## InGaZnO4 (R3m) with Be on 11.1% of the Zn sites (1.4×10²¹ cm⁻³), crystal with Ga and Zn in separate layers, periodic array of neutral dopants, at the undoped r2SCAN lattice, no spin-orbit coupling
LAK on r2SCAN geometries results
remark: not checked against measurements
Ω_cell × rms electron–dopant matrix element M_kk′ for k and k′ 0.73 Å⁻¹ apart at 1.51 eV from the band edge: 20 eV Å³

## the aqueous reaction H3PO4 + Mo(O)2(OH)(OMo(O)2(OH)) → P(O)(OH)2(OMo(O)2(OH)) + Mo(O)2(OH)2, undissociated molecules at 1 mol/L in pure water, no explicit solvent
LC-ωPBE-D3(BJ)/SMD//B3LYP-D4 results
remark: checked against only a few measurements
ΔG_rxn at 25 °C: 11.1 kJ mol⁻¹

## monoclinic hafnium oxide (P2_1/c, No. 14), Hf_i defect, net magnetization 0 μB (q = 0), 1 μB (q = -1)
HISS results
remark: a lower electronic state was found; from an extrapolated curve; such values missed their lab check
Franck–Condon energy E_FC in final charge state -1, from the ground-state geometry of initial charge state 0: 1.00 eV
Huang–Rhys factor in charge state -1, starting from the geometry of charge state 0: 45

## Si-N bond breaking by HF(aq) in SiCN modeled as a Si(OH)3-N(CH3)2 cluster, 3 extra explicit H2O, [etchant] = 1 M, associative pathway
r2SCAN-D4/SMD//B3LYP-D4 results
remark: this method missed its lab check; the change with temperature is unreliable; ωB97M-V's Si-N barriers are far below those from measured etch rates
base-10 logarithm of the per-bond Eyring rate in s⁻¹ at 80 °C and an etchant concentration of 1 mol L⁻¹: 10.7

## Mn at the Σ5 (310)[001] symmetric tilt grain boundary in bcc Mo, sitting substitutionally on Mo positions, solute excess counted as 3.19 solute atoms per nm²
r2SCAN + Landauer transport results
remark: this method missed its lab check on pure metals' clean boundaries; the functionals differ widely on the added resistance; what a magnetic solute adds depends strongly on the functional; the functionals differ on the solute's moment; may not be converged
RA of the spin-up channel alone: 1.73 fΩ m²
AR_↓: 1.55 fΩ m²

## non-crystalline InGaZnO4 formed by cooling at 270 kelvin per picosecond, O atom (bonded to 1 In, 2 Ga and 1 Zn; 3.96 Å from the defect) at interstitial H (charge +1; as a hydroxyl; nearest metals Ga at 2.4 Å, In at 2.6 Å, In at 2.8 Å, Zn at 2.9 Å and Ga at 3.1 Å)
r²SCAN results
remark: not checked against measurements; a learned potential made the glass; without the cell's charged background, about 0.2 eV higher per unit of positive charge; with the core hole its sign may differ
O 1s binding energy shift without final-state effects, relative to the O average in the defect-free film: 0.44 eV
defect-induced initial-state shift in the O 1s binding energy of the same atom: 0.14 eV

## SrPdSi (P213)
r²SCAN results
cell length a: 6.527 Å
expt.: a = 6.5 Å

## reaction AlH(iPr-amd)* → Al(iPr-amd)* + H* on Cu(111), iPr-amd: N,N'-diisopropylacetamidinate
harmonic transition-state theory on optB88-vdW//rev-vdW-DF2 results
remark: the same calculation in rev-vdW-DF2 missed its lab check on barriers
log10 of the forward rate constant in s⁻¹ at 200 °C: 12.4
log10 of the forward rate constant in s⁻¹ at 300 °C: 12.6
log10 of the forward rate constant in s⁻¹ at 400 °C: 12.8
log10 of the reverse rate constant in s⁻¹ at 300 °C, per site at unit coverages: 11.8

## beta-silicon nitride, Ge_Si defect, charge -1, spin 1/2, about Cs symmetry, nucleus: N with 2 Si at 1.70 Å and 1 Ge at 1.88 Å, 1.88 Å from the atom with the most spin
HSE06 results
remark: this charge is never the stable one
PAW-sphere p spin population of the atom: 0.014 electrons

## otherwise clean InP(001)-2×4 with mixed dimers, reaction AsH3(g) + CH3* → AsH2* + CH4(g) (exchange with a surface group; the molecule's H atom bonds to the surface group's C atom, and the rest of the molecule stays on the surface) at a surface In atom, a neighbouring P bears H, 2.77 nm² cell
HSE06-D3(BJ)//r2SCAN+rVV10 results
remark: not checked against measurements
E_ads before reaction (negative = bound): -0.42 eV
E_rxn (separated products vs. separated reactants): -1.26 eV
ΔE_rxn from the separated reactants to the adsorbed products, prior to desorption: -1.39 eV
product desorption energy: 0.13 eV

## clean Si(100)-p(2×2) with buckled dimers, one impact of a neutral 75 eV Ar atom, normal incidence, aimed 0.1 Å from the topmost Si atom, impact parameters 0.10 Å to top-layer Si and 1.82 Å to Si lying 1.4 Å below the top, slab temperature 0 K, depth measured from the topmost host atom (negative above it)
r2SCAN molecular dynamics results
remark: one trajectory, not a mean
kinetic energy of the projectile at t = 25.6 fs: 2.32 eV
kinetic energy of the projectile at t = 48.5 fs: 1.01 eV
kinetic energy of the projectile at t = 123 fs: 0.34 eV
kinetic energy of the projectile at t = 207 fs: 0.54 eV
kinetic energy of the projectile at t = 276 fs: 0.88 eV
kinetic energy of the projectile at t = 333 fs: 1.17 eV

## a-SiO2 (4.1 OH/nm²), reaction C2H3O2* + H* → AcOH at a full inhibitor layer of acetic acid (bound by AcOH + OH* → C2H3O2* + H2O; 3.4 per nm²), lateral cell area: 1.45 nm²
transition-state theory on optB88-vdW//r2SCAN+rVV10 results
remark: r2SCAN+rVV10 missed its lab check on layers' densities and losses; one patch of a glass that a learned potential made; the slab has a lower form
Arrhenius activation energy of the forward reaction at 250 °C: 1.29 eV
log10[k₊ (s⁻¹)] for the forward reaction at 250 °C: 0.7
log10 of the reverse rate constant in s⁻¹ at 250 °C: 7.3
E_a for desorption of the gaseous product (Arrhenius, 250 °C): 0.75 eV
log10 of the rate coefficient for desorption of the gaseous product in s⁻¹ at 250 °C: 9.8

## thermal ALD of Al3Ti on Al-terminated Al3Ti(110) from TiF4, then Al(N(CH3)2)3, then H2, doses: 10 Pa for 2 s then 100 Pa for 10 s then 100 Pa for 10 s, with 5 s purges
a mean-field microkinetic model on RPBE//rev-vdW-DF2 (worse than guessing on published processes) results
remark: this model missed its lab check; saturation is unsure, as dense layers rebuild the surface; no growth of Al3Ti, with solid TiC favoured; that may be false, as this functional puts deposition too far uphill; not yet steady
net areal density of Al atoms added per cycle at 100 °C: -0.044 atoms/nm²
net areal density of Ti atoms added per cycle at 100 °C: 0.014 atoms/nm²

## diamond-cubic germanium (Fd-3m, No. 227), Si_i defect
HSE06 results
nearest-neighbor Si-Ge distance (charge state 0): 2.37 Å

## gaseous Ta(CH3)3Cl
ωB97X-D3(BJ) results
permanent dipole moment: 1.71 D

## gas-phase reaction AlH2(dmap) → AlH2(CH3N(CH2)CH3) + CH3CHO, dmap: 1-dimethylamino-2-propoxide
optB88-vdW//PBE0-D3(BJ) results
remark: not checked against measurements
molar enthalpy of reaction at 298 K: 236.3 kJ mol⁻¹

## the reactant complex of the gas-phase reaction Mo(CO)5 + SiH3NHSiH3 → MoH(N(SiH3)2)(CO)5, singlet; second reactant: a molecular model of an imide bridge; surface modeled: silicon nitride
r2SCAN-D4//ωB97X-D3(BJ) results
remark: not checked against measurements
relative enthalpy at 298 K (vs. separated reactants): -94.2 kJ mol⁻¹

## rutile germanium dioxide, nearest-neighbor F_O–Vac_O pair, most favourable atomic arrangement for each defect charge
r²SCAN results
remark: not checked against measurements
ΔV_rel (q = +1, E_F = E_V): 3.9 Å³
V_rel (q = +1, E_F = CBM): 12.2 Å³
biaxial strain coefficient of the formation energy ((001) plane, tensile strain positive) in charge state +1, Fermi energy at the valence-band maximum: -191 meV/%
first derivative of the defect formation energy with respect to tensile strain, [100] uniaxial stress, q = +1, Fermi level pinned at the top of the valence band: -51 meV/%

## OH-covered Cu2O(100) (5.6 bridging OH per nm²), a model for native Cu oxide, reaction Ru(acac)2(CO)2 → Ru(acac)(CO)2* + acac* (Ru(acac)2(CO)2 = bis(acetylacetonato)dicarbonylruthenium), lateral cell area: 1.43 nm²
rev-vdW-DF2//r2SCAN+rVV10 results
remark: r2SCAN+rVV10 missed its lab check on barriers; a lower path may exist
ΔE‡ (from the adsorbed state): 1.23 eV
transition-state energy referenced to the reactants at infinite separation: 0.38 eV

## single copper adatom on the (111) surface of TiN with a full monolayer of oxygen where the next nitrogen layer would be
r2SCAN+rVV10 results
remark: this method missed its lab check on barriers; an idealized termination
hopping diffusion barrier E_hop along the lowest-barrier direction: 0.148 eV

## the reaction RhCp(CO)2* → Rh(CO)2* + (Cp)* on Rh(211)
harmonic transition-state theory on optB88-vdW//rev-vdW-DF2 results
remark: the same calculation in rev-vdW-DF2 missed its lab check on barriers; a bond is so stretched that an adsorbate may be little more than its pieces; it probably has a faster way to split; no saddle was found on the path
log10 of the forward rate constant in s⁻¹ at 200 °C: 11.6
log10 of the forward rate constant in s⁻¹ at 300 °C: 12.1
log10 of the forward rate constant in s⁻¹ at 400 °C: 12.5

## AlN(0001) with θ(NH2) = 0.75 and θ(NH3) = 0.25 per top-layer Al atom, reaction NH2* + AcOH → OAc* + NH3 (AcOH = acetic acid), lateral cell area: 1.00 nm²
rev-vdW-DF2//r2SCAN+rVV10 results
remark: r2SCAN+rVV10 missed its lab check on barriers; a lower path may exist; the polar slab has an unscreened field
ΔE‡ (from the adsorbed state): 2.86 eV
transition-state energy referenced to the reactants at infinite separation: 2.32 eV
largest barrier from a minimum on the path itself: 2.98 eV

## amorphous oxide with a metal composition of In:Ga:Zn = 2:2:1, Ga atom (bonded to 4 O at 1.85 to 1.90 Å) (the higher in coupling of 2 such), non-defective cell, melt-quench realization 7
HSE06 on r2SCAN geometries results
remark: such values missed their lab check; a learned potential made the glass
C_Q(⁷¹Ga): 14.1 MHz

## the gas-phase dissociative ionization e⁻ + GaHMe → GaMe⁺ + H + 2 e⁻
CCSD(T)//ωB97X-D3(BJ) results
remark: not checked against measurements
thermochemical threshold E_th(0 K): 9.44 eV

## reaction HfClBr2(g) + e⁻ → HfClBr⁻(g) + Br(g)
ωB97M-V//ωB97X-D3(BJ) results
remark: not checked against measurements
thermochemical threshold E_th(0 K): 2.97 eV

## a Si dangling bond (backed by three Si) near the interface of SiO2 on Si0.75Ge0.25(001) strained to Si, 0.8 Å into the Si0.75Ge0.25 from interface 2, total charge 0, reaction: Si• + H2O → Si-OH + H
r²SCAN results
remark: one path at one site in one model; the bonds that change differ from those named; the released atom ends up bonded, not free; the reactants have a lower arrangement; only H's modes are counted; not checked against measurements
forward-barrier shift from zero-point motion with hydrogen: -0.205 eV
ZPE correction to E_a,fwd with D in place of H: -0.145 eV
zero-point vibrational energy correction to the reverse activation barrier, ordinary hydrogen (¹H): -0.074 eV
change in reverse barrier height due to zero-point energy, D case: -0.052 eV
ZPE correction to the reaction energy (H): -0.132 eV
ΔE_ZPE (reaction, D): -0.093 eV

## interstitial H inside the layer in free-standing monolayer 1T-PtSe2
dielectric-dependent range-separated hybrid r2SCAN results
remark: the same atoms are lower as another defect; such values missed their lab check
(0/1+) CTL above the VBM: 0.31 eV
(0/1+) CTL below the CBM: 2.16 eV
(+1/0) transition level referenced to vacuum: -6.13 eV

## wurtzite AlN with 2.08% Mg on the cation sublattice and 2.08% O on the anion sublattice, single-domain, fully relaxed Al47MgN47O supercell, one special quasi-random structure
r2SCAN+rVV10 results
remark: this method missed its lab check
d33 piezoelectric coefficient: 5.3 pm/V
d31 piezoelectric coefficient: -2.2 pm/V
d15 piezoelectric coefficient: -2.7 pm/V
effective piezoelectric coefficient d33,f of a clamped film along c: 4.09 pm/V

## hydroxyl-covered (0001) face of alpha-Al2O3 bearing 15.3 bridged OH groups per square nanometre, Al atom (in C3H8AlO2; bonded to 2 O, and to 3 O of the surface) of the adsorbed product of the step O-AlMe(OiPr)* + H2O → O-Al(OH)(OiPr)* + CH4 (earlier: AlMe2(OiPr) monomer binds at O-H and loses Me as CH4), areal coverage of 0.73 per square nanometer
PBEsol ΔSCF on r2SCAN+rVV10 geometries results
remark: its lab check passed, but had no case like this; the product may have lower forms
Al 2p3/2 relative binding energy (substrate line set to zero): 0.26 eV

## amorphous indium-gallium oxide (2:1 In:Ga), Ga atom (bonded to 4 O; 3.43 Å from the defect) at an O vacancy holding one H (charge +1; as H on metal; the missing O was bonded to 2 In and 1 Ga; nearest metals Ga at 1.9 Å, In at 2.0 Å, In at 2.1 Å, Ga at 3.4 Å and In at 3.6 Å)
LAK on r2SCAN geometries results
remark: such values missed their lab check; a learned potential made the glass
C_Q(⁷¹Ga): -11.5 MHz

## an extra Cd atom in organosilicate glass (SiCOH) with CH2 as a quarter of its bridges, charge 0, mean over cells' lowest sites
PBEsol on r2SCAN geometries results
remark: not checked against measurements; the glass is a bond-switching model
heat of solution relative to bulk Cd: 1.12 eV
solution energy relative to a free Cd atom: -0.08 eV

## clean Ru(0001) compared with amorphous SiO2 with an OH density of 4.1 nm⁻², initial uptake of (2,4-dimethylpentadienyl)(ethylcyclopentadienyl)ruthenium after the inhibitor 3-hexyne (100 Pa; a full layer wherever it stays), precursor pressure of 10 Pa
transition-state theory on rev-vdW-DF2//r2SCAN+rVV10 (no better than guessing on published processes) results
remark: this method missed its lab check on sticking probabilities; first steps on ideal surfaces, not a film's selectivity; one patch of a glass that a learned potential made; the limits are for a further step that takes 1 s or no time; the slab has a lower form; this approach missed its lab check on selectivity; uptake on Ru(0001) is rough; uptake on SiO2 is rough
lower bound on the base-10 logarithm of the uptake rate on Ru(0001) relative to SiO2 at 150 °C: -24.6
upper bound on log10 of the uptake-rate ratio, Ru(0001) to SiO2, at 150 °C: -15.2